Simulation summary

Eu3Fe5O12 (space group Ia-3d) / HSE06+D3 / energy of formation: -2.34 eV per atom
1T-SnS2 / BLYP (remark: it relaxed far from the starting structure) / energy of formation: -0.30 eV per atom [observed: formation enthalpy -36.7 kcal/mol (berndtite)]
SmPO4 (space group P2_1/c) / HSEsol / energy of formation: -3.24 eV per atom [observed: formation enthalpy -1966 kJ/mol (monazite, powder, 298.15 K, high temperature drop solution calorimetry)]
pyrite-type MnTe2 / revTPSS / energy of formation: -0.15 eV per atom [observed: formation enthalpy -125.6 kJ/mol]